Calculated properties

Compound & Symmetry & Case & Functional & Volume [Å³ per atom] & experiment \\
\hline
trigonal Ag2 Ga3 & P-3m1, trigonal & - & PET-OMat-S (machine-learned potential) & 19 & - \\
ScAuGe & F-43m & - & PET-OMAD-S (machine-learned potential) & 20 & ScAuGe (P63mc): volume = 18.34 Å³/atom (diffraction) \\
tetragonal C2 Hf1 Ta1 & P4/nmm, tetragonal & - & r2SCAN meta-GGA & 12 & - \\
delta-LiAlO2 & - & - & r2SCAN meta-GGA & 8 & LiAlO2 (P41212): volume = 10.43 Å³/atom (345 K, diffraction) \\
zinc-blende CdS & - & - & DFT-LDA & 24 & volume = 24.81 Å³/atom (diffraction) \\
Cr3Si-type Mo3Al & - & under an applied pressure of 3 GPa & DFT (PBEsol) & 15 & - \\
SrCP2 & R-3m & - & PET-OMat-S (machine-learned potential) & 31 & - \\
monoclinic Al1 Cu1 & P2/m, monoclinic & - & r2SCAN meta-GGA & 13 & Al1 Cu1 (C2/m): volume = 14.03 Å³/atom (diffraction) \\
trigonal C2 K2 Pt1 & P-3m1, trigonal & - & WC & 23 & - \\
alpha-Ti & - & - & r2SCAN meta-GGA & 17 & volume = 17.64 Å³/atom (diffraction) \\
orthorhombic O8 Pb3 Sn1 & Immm, orthorhombic & - & PBE+D3 & 14 & - \\
cubic Na2 O1 & Fm-3m, cubic & under an applied pressure of 15 GPa & DFT (PBEsol) & 12 & Na2 O1 (Fm-3m) at ambient pressure: volume = 14.25 Å³/atom (diffraction) \\
3R-AgInO2 & - & biaxially strained by +0.5% in the (0001) plane & PET-MAD-S 1.6+D3(BJ) (machine-learned potential) & 15 & unstrained AgInO2 (R-3m): volume = 14.63 Å³/atom (diffraction) \\
orthorhombic B1 N1 & Fmm2, orthorhombic & - & rev-vdW-DF2 & 9 & B1 N1 (F-43m): volume = 5.91 Å³/atom (diffraction) \\
TiCl2 & Fm-3m & - & DFT (PBE) & 20 & - \\
cubic Laves phase SrIr2 & - & - & DFT-LDA & 18 & - \\
CaC2-I & I4/mmm & -3% uniaxial strain along [110] & PW91 & 16 & unstrained CaC2 (P-1): volume = 16.32 Å³/atom (diffraction) \\
ZnTe & F-43m & -1% biaxial strain in the (110) plane & rSCAN & 28 & unstrained ZnTe (F-43m): volume = 28.08 Å³/atom (diffraction) \\
body-centered cubic Mo & - & uniaxially strained by +2% along [111] & r2SCAN meta-GGA & 16 & unstrained Mo (Im-3m): volume = 15.57 Å³/atom (diffraction) \\
rock-salt SrTe & - & - & DFT (PBE) & 38 & - \\
cubic Ru1 Si1 W1 & F-43m, cubic & - & rev-vdW-DF2 & 16 & - \\
rock-salt RbBr & Fm-3m, cubic & - & PBE+D3 & 43 & volume = 40.65 Å³/atom (diffraction) \\
Mo3Ag & Cmmm & - & WC & 16 & - \\
cubic Rb & Im-3m, cubic & under an applied pressure of 2 GPa & DFT (PBEsol) & 61 & Rb (Im-3m) at ambient pressure: volume = 88.14 Å³/atom (77 K, diffraction) \\